First-principles data

With MS2, we obtain for Ni6BBi2 [#225] (uniaxial strain ∥ [110]: +1%) a density of states within about 0.2 eV of the Fermi level of 0.808 states/eV per atom.
Calculations on Ti5Ru6Al [Immm] with optB88-vdW yield a density of states within about 0.4 eV of the Fermi level of 0.337 states/eV per atom.
With TM, we obtain for Co5CuIn6 [Cmmm] a density of states within about 0.4 eV of the Fermi level of 0.601 states/eV per atom, a spin polarisation near the Fermi level of -15.72 % and a largest spin moment on one atom of 0.834 μB.
Calculations on CH2As4 [#1] with DFT-LDA (remark: doubtful: it includes the strain energy of another functional's geometry) yield an energy of formation of 0.37 eV per atom.
With PBEsol+D3, we obtain for silver thiophosphate [#31] (-3.6% uniaxial deformation along [010], cell otherwise fixed) a calculated smallest direct gap of 1.445 eV. Experimentally, unstrained Ag3PS4 (Pmn21) has an optical gap of 2.43 eV (at room temperature, by diffuse reflectance).
With DFT (PBEsol), we obtain for Al3Cu2Y [#191] an elastic constant C33 of 220.1 GPa, an elastic constant C44 of 83.43 GPa, a Poisson's ratio (Hill average) of 0.216, a longitudinal speed of sound in a polycrystal of 6.407 km/s, a transverse speed of sound in a polycrystal of 3.857 km/s and an elastic Debye temperature of 501.7 K.
With DFT (PBEsol), we obtain for MgBaTe2 [#123] a bulk modulus of 36 GPa.
With PET-OMAD-S+D3(BJ) (machine-learned potential), we obtain for calcium indium sulfide [#160] a lowest optical phonon at the zone centre (negative if imaginary) of 26.74 cm⁻¹.
Calculations on Be3Hg2Se3Te2 [#8] with MACE-MPA-0 (machine-learned potential) yield a shear modulus (Hill average) of 24.86 GPa, a Young's modulus (Hill average) of 65.12 GPa, a Poisson's ratio (Hill average) of 0.310, a longitudinal speed of sound in a polycrystal of 3.767 km/s, a transverse speed of sound in a polycrystal of 1.978 km/s and an elastic Debye temperature of 228.2 K.
Calculations on Al6CoGe2 [#174] with SCAN yield a density of states within about 0.2 eV of the Fermi level of 0.307 states/eV per atom.
With DFT (PBEsol), we obtain for Ga3Pt5 [#55] a density of states within about 0.4 eV of the Fermi level of 0.300 states/eV per atom.
Calculations on ZrTiCN [#160] with r2SCAN meta-GGA yield a density of states within about 0.2 eV of the Fermi level of 0.295 states/eV per atom and a mean Fermi velocity of 6.756 10⁵ m/s.
With DFT-LDA, we obtain for ordered MoS0.5Te1.5 [#156] a volume of 22.3 Å³ per atom.
With PET-OMAD-S (machine-learned potential), we obtain for Hg5SnSe5Te [Pmm2] a volume of 31.0 Å³ per atom.
Calculations on PdPt3Se8 [#166] (under +5.4% shear between [11-20] and [0001]) with r2SCAN meta-GGA yield a density of states within about 0.4 eV of the Fermi level of 0.135 states/eV per atom.
Calculations on Ni9Fe2Cr [#123] with DFT-LDA yield an elastic constant C13 of 201.1 GPa, an elastic constant C33 of 355.3 GPa, an elastic constant C44 of 162.0 GPa, a largest spin moment on one atom of 2.830 μB, a magnetocrystalline anisotropy (positive for an easy axis) of 0.028 meV/atom and a magnetocrystalline anisotropy per volume (positive for an easy axis) of 0.444 MJ/m³.
With MACE-MPA-0+D3(BJ) (machine-learned potential), we obtain for nitrogen [#2] (uniaxial strain ∥ [010]: +1.5%) a volume of 24.3 Å³ per atom.
Calculations on NbRh4Al [F-43m] with PET-OMat-S (machine-learned potential) yield a shear modulus (Hill average) of 71.41 GPa, a Young's modulus (Hill average) of 192.7 GPa, an elastic constant C11 of 292.3 GPa, an elastic constant C12 of 173.2 GPa, an elastic constant C44 of 80.64 GPa and a Poisson's ratio (Hill average) of 0.349.
Calculations on In2BaO4 [#11] (+0.8% isotropic strain within the (100) plane) with DFT (PBEsol) yield a volume of 15.8 Å³ per atom. When unstrained In2BaO4 (P21/c) is measured, the volume is 14.68 Å³/atom (diffraction).
With PET-OMat-S (machine-learned potential), we obtain for Al3Cr [#139] an energy of formation of -0.15 eV per atom. Measurements on Al3Cr (phase not stated) find a formation enthalpy of -12 kcal/mol, or -0.13 eV/atom (298 K).
Calculations on NiCr5Te8 [#10] (-1.5% isotropic strain within the (001) plane) with SOGGA11 yield a density of states within about 0.4 eV of the Fermi level of 0.537 states/eV per atom, a spin polarisation near the Fermi level of 34.90 % and a largest spin moment on one atom of 2.883 μB.
With DFT (PBEsol), we obtain for Hf2AgCuK2Te6 [#38] an energy of formation of -0.73 eV per atom.
With rSCAN, we obtain for Fe2TeSe6 [#136] a density of states within about 0.4 eV of the Fermi level of 0.651 states/eV per atom, a spin polarisation near the Fermi level of 5.17 % and a largest spin moment on one atom of 2.929 μB.
Calculations on Pt5S3Se6Te [#156] with rev-vdW-DF2 yield a density of states within about 0.4 eV of the Fermi level of 0.296 states/eV per atom.
With DFT-LDA, we obtain for ZnHgBe2SeTe3 [#25] a volume of 24.1 Å³ per atom.
Calculations on ScZn3AlO6 [R3m] (at 3 GPa) with r2SCAN meta-GGA yield a volume of 11.0 Å³ per atom.
With DFT (PBEsol), we obtain for TaNbMo2 [Pmmm] a lowest optical phonon at the zone centre (negative if imaginary) of 157.9 cm⁻¹.
Calculations on krypton [#225] (at 6 GPa) with HSE06+D3 yield a volume of 30.9 Å³ per atom.
With rVV10, we obtain for C2N4O4S3 [C2/c] a hole mass (harmonic mean over directions) of 3.821 m_e.
With DFT (PBEsol), we obtain for NiPt6Fe [#123] (+1% isotropic strain within the (001) plane) a net moment of 0.60 μB per atom.
With r2SCAN meta-GGA, we obtain for V2Nb2Si3 [#12] a volume of 14.5 Å³ per atom.
Calculations on HfGa2MgN4 [#10] (at the lattice parameters of MgSc2HfN4) with r2SCAN meta-GGA yield a mean distance to the nearest neighbour of 2.200 Å and a mean distance from the Ga site to its 6 nearest neighbours of 2.221 Å.